With DFT-r2SCAN, we obtain for Ba2Sr3Cl9 (space group No. 5) a crystallographic density D_x of 3.18 g/cm3, a ΔE vs. competing phases of 43 meV atom⁻¹ and a cohesive energy of the solid of 4.26 eV atom⁻¹. Calculations on LiThFeH5 (space group No. 44) (gap: HSE06, wavelength: 589, thickness: 500) with r²SCAN with independent particles and HSE06's gap yield an independent-particle electronic dielectric constant of 9.09. With DFT-HSE06, we obtain for Li4PbO4 (space group Cmcm) a computed smallest valence-to-conduction band separation at the same k-point of 3.01 eV. Calculations on Li2AlCrS4 (space group No. 10) with DFT-PBE yield a net magnetic moment μ of 0.00 Bohr magnetons per atom. Calculations on Zr8Au4C3 (space group No. 166) with DFT-r2SCAN yield a V/N of 18.3 Å³ per atom. With DFT-HSE06, we obtain for CaZn2P2 (space group No. 164) a computed smallest valence-to-conduction band separation at the same k-point of 1.93 eV. With r²SCAN+rVV10, we obtain for AgBeAsO4 (space group No. 166) an E_f of -1.57 eV atom⁻¹. With r²SCAN+rVV10, we obtain for BiI (space group P21/m) a V/N of 41.1 Å³ per atom. When BiI (C2/m) is measured, the volume is 39.78 Å³/atom (diffraction). With DFT-PBEsol, we obtain for Cs2RbIrO6 (space group Fm-3m) a net magnetic moment μ of 0.00 Bohr magnetons per atom. With DFT-PBE, we obtain for Sm3Pt4Al4 (space group No. 71) a crystallographic density D_x of 10.23 g/cm3, a ΔE vs. competing phases of -14 meV atom⁻¹ and a N(E_F) of 0.54 per eV per atom. With DFT-r2SCAN, we obtain for CsCaCo4As4 (space group No. 123) a V/N of 19.5 Å³ per atom. Calculations on K2NiAs2 (space group No. 63) with DFT-r2SCAN yield a ΔE vs. competing phases of -26 meV atom⁻¹. With DFT-r2SCAN, we obtain for Li2TiSe3 (space group No. 12) a B_0 of 44 GPa. Calculations on K9Rh2O9 (space group P1) with DFT-r2SCAN yield an E_f of -1.27 eV atom⁻¹. With r²SCAN+U, we obtain for NaFe2F6 (space group No. 3) an E_f of -2.69 eV atom⁻¹. With DFT-HSE06, we obtain for Be(N3)2 (space group No. 122) a computed band gap of 5.75 eV. With r²SCAN+U, we obtain for MnTeO3 (space group No. 186) an energy advantage of parallel spin alignment over the best alternative arrangement of -38 meV per magnetic atom. Calculations on Cs2K3AgAs2 (space group No. 20) with r²SCAN+rVV10 yield a V/N of 37.5 Å³ per atom. With DFT-PBE, we obtain for L12 FePd3 (space group No. 221) a largest atomic magnetic moment of 3.35 Bohr magnetons, a net magnetization of 0.85 T, an absolute spin polarisation at the Fermi level of 48 % and an energy advantage of parallel spin alignment over the best alternative arrangement of 49 meV per magnetic atom. In experiments on FePd3 (Pm-3m), the ordered moment is 3 μB (for Fe, atomically ordered, neutron diffraction) and the saturation moment per atom is 1.09 μB (Cu3Au type, 0 K, ordered state). Calculations on Rb2AgLuCl6 (space group Fm-3m) with DFT-HSE06 yield an E_f of -1.97 eV atom⁻¹. With DFT-r2SCAN, we obtain for EuIrSb (space group No. 62) a largest atomic magnetic moment of 6.69 Bohr magnetons, a net magnetization of 0.00 T, an absolute spin polarisation at the Fermi level of 0.0 % and an energy advantage of parallel spin alignment over the best alternative arrangement of -2 meV per magnetic atom. With DFT-HSE06, we obtain for CuMnSI (space group Cc) a computed band gap of 2.97 eV. Calculations on MgAlVO4 (space group No. 76) with r²SCAN+U yield a net magnetic moment μ of 0.00 Bohr magnetons per atom. With DFT-r2SCAN, we obtain for Cs2NiO3 (space group No. 63) a crystallographic density D_x of 4.65 g/cm3, a ΔE vs. competing phases of 60 meV atom⁻¹ and a cohesive energy of the solid of 3.64 eV atom⁻¹.